First-principles data

Calculations on SrSbSe2F [P4/nmm] with rev-vdW-DF2 yield a magnetic moment of 0.00 Bohr magnetons per atom.
Calculations on TaLa4N5 [I4] with r2SCAN, from the optical spectrum yield a Drude plasma frequency of 3.32 eV.
Calculations on an AlFe8(301) slab [I4/mmm] with DFT-r2SCAN yield a specific surface energy of 2.36 J m-2.
Calculations on VMo3 [Fm-3m] with DFT-r2SCAN yield a r2SCAN square-wire resistivity ρ (w = 8 nm, T = 300 K, any SOC correction included) of 14.7 μΩ·cm, a Drude relaxation time at 300 K (r2SCAN, with any spin-orbit correction) of 17.6 fs, an electron-phonon resistivity at 77 K in the Ziman approximation of 0.45 μΩ·cm, a plasma energy ħω_p calculated with r2SCAN, including any SOC shift of 7.54 eV, a (1/ρ)(dρ/dT) of the phonon-limited resistivity at 300 K in r2SCAN with any SOC correction of 0.394 % per K and a r2SCAN electrical resistivity anisotropy ratio (max/min, including any SOC correction) of 1.00.
Calculations on Sn5Te6 [R-3m] with optB86b-vdW yield a magnetic moment of 0.00 Bohr magnetons per atom.
With TASK, we obtain for WCaSr2O6 [P2_1/c] a calculated offset of the lowest direct gap above the band gap from the TASK meta-GGA of 0.03 eV.
Calculations on the (01-12) surface of Ca3Bi2 [P-3m1] with r2SCAN+rVV10 yield a specific surface energy of 0.62 J m-2.
With DFT-r2SCAN, we obtain for an AuCsF4(112) slab [Immm] a specific surface energy of 0.17 J m-2.
Calculations on a CuCa2LiN2(111) slab [P4_2/mnm] with DFT-r2SCAN (remark: may be polar) yield a specific surface energy of 1.21 J m-2.
Calculations on laitakarite (Bi4Se2S) with r2SCAN+D4 yield a mass per unit volume of 8.05 g/cm³, an E_compound − E_competing phases of 12 meV per atom and a density of states at the Fermi level of 0.08 per eV per atom. Experiment gives it a density of 8.28 g/cm³ (laitakarite).
Calculations on TlCsTe5 [Cmcm] with r2SCAN+rVV10 yield a ΔEf of -0.41 eV per atom.
Calculations on an In4NiCa(112) slab [Cmcm] (treated as non-magnetic) with DFT-PBEsol yield a specific surface energy of 0.82 J m-2.
With r2SCAN+rVV10, we obtain for the (001) surface of Ta3NbSe2 [P4mm] a specific surface energy of 0.28 J m-2.
With DFT-r2SCAN, we obtain for IrEuSi3 [I4mm] a modulus of rigidity (G) of 65 GPa and a Young's modulus of 167 GPa.
With DFT-r2SCAN, we obtain for Te2O5 [P21] a bulk modulus of 53 GPa.
With DFT-r2SCAN, we obtain for a Ga5Mn2(310) slab [P4/mbm] a specific surface energy of 0.99 J m-2.
Calculations on half-Heusler SnCuMg with DFT-PBEsol yield a mean atomic volume of 19.4 A^3/atom. In the lab, it shows a volume of 20.09 Å³/atom (diffraction).
With r2SCAN+rVV10, we obtain for AlCo4Fe [P3m1] a site magnetic moment (max.) of 2.98 μB, a spontaneous magnetization of 1.67 T, a magnitude of the spin polarization at the Fermi level of 56 % and an energy advantage of parallel spin alignment over the best alternative arrangement of 98 meV per magnetic atom.
With Boltzmann equation in the hybrid HSE06, we obtain for Gd2SrO4 [Pnma] (remark: without scattering by spins) a lattice thermal conductivity anisotropy ratio κ_max/κ_min at 300 K (BTE, HSE06) of 2.43, a phonon thermal conductivity κph at 300 K in the direction of poorest heat conduction, calculated with HSE06 of 1.66 W/m-K and a mean phonon thermal conductivity at 300 K from Boltzmann transport with the HSE06 hybrid functional of 2.51 W/m-K.
With r2SCAN+rVV10, we obtain for Zn4SeS3 [P-43m] a phononic thermal conductivity κph parallel to the crystallographic a axis at 300 K from the BTE at the r2SCAN level of 21.72 W/m-K, a lattice thermal cond. κ_latt ∥ b (T = 300 K, r2SCAN, Boltzmann eq.) of 21.72 W/m-K, a c-axis phonon thermal conductivity κph at T = 300 K (Boltzmann transport equation, r²SCAN meta-GGA) of 21.72 W/m-K, a mean free path above which phonons carry half of the heat at 300 K (Boltzmann transport, r²SCAN) of 300.8 nm, a r2SCAN-BTE orientationally averaged lattice thermal conductivity at 300 K in the isotopically pure limit of 23.09 W/m-K and a four-phonon (4ph) share of scattering among the phonons responsible for heat transport at 300 K from the Peierls–Boltzmann equation in r2SCAN of 15.3 %.
With DFT-r2SCAN, we obtain for CoYGe [Pnma] a mass per unit volume of 6.83 g/cm³, an E_compound − E_competing phases of 26 meV per atom, an energy of cohesion of 4.87 eV per atom and a density of states at the Fermi level of 0.46 per eV per atom.
Calculations on SrCaGe [Pnma] with DFT-r2SCAN yield a magnetic moment of 0.00 Bohr magnetons per atom.
With DFT-r2SCAN, we obtain for La3GeN [Pm-3m] a color coordinate difference a* − b* of -12.1.
Calculations on calcium-ferrite-type Ga2CaO4 [Pnma] with r2SCAN+rVV10 yield a ΔEf of -2.52 eV per atom.
Calculations on InV5C2 [Immm] with time-dependent r2SCAN yield a main peak position of the TDDFT energy-loss function of 21.9 eV.
Calculations on Sb2Te2S [R-3m] with r2SCAN+D4 yield a κL along the highest-κ direction at 300 K (r2SCAN, BTE) of 1.87 W/m-K.
Calculations on Bi3In3Zr10 [P-62m] with DFT-r2SCAN yield a mass per unit volume of 8.38 g/cm³, an E_compound − E_competing phases of -18 meV per atom, an energy of cohesion of 4.86 eV per atom and a density of states at the Fermi level of 0.54 per eV per atom.
With r2SCAN with independent particles and HSE06's gap, at 589 nm, we obtain for Ag2KAsO4 [I-42m] (gap: HSE06, wavelength: 589, thickness: 500) a n at 589 nm (for ħω < direct Eg) of 1.927 and a double refraction at 589 nm (if that is longer than the direct-gap wavelength) of 0.037.
Calculations on AlInZnSe4 [I-4] with DFT-r2SCAN yield a static dielectric constant ε0 of 9.3.
With DD-RSH-CAM, we obtain for LiSi2N3 [Cmc21] a calculated excess of the smallest direct bandgap over the fundamental bandgap at the DD-RSH-CAM level of 0.47 eV.
With DFT-HSE06, we obtain for MgAs2O4 [P4_2/mbc] a calculated bandgap of 4.16 eV.
Calculations on Cr4AlSe8 [F-43m] with DFT-r2SCAN yield a magnetic moment of 0.85 Bohr magnetons per atom.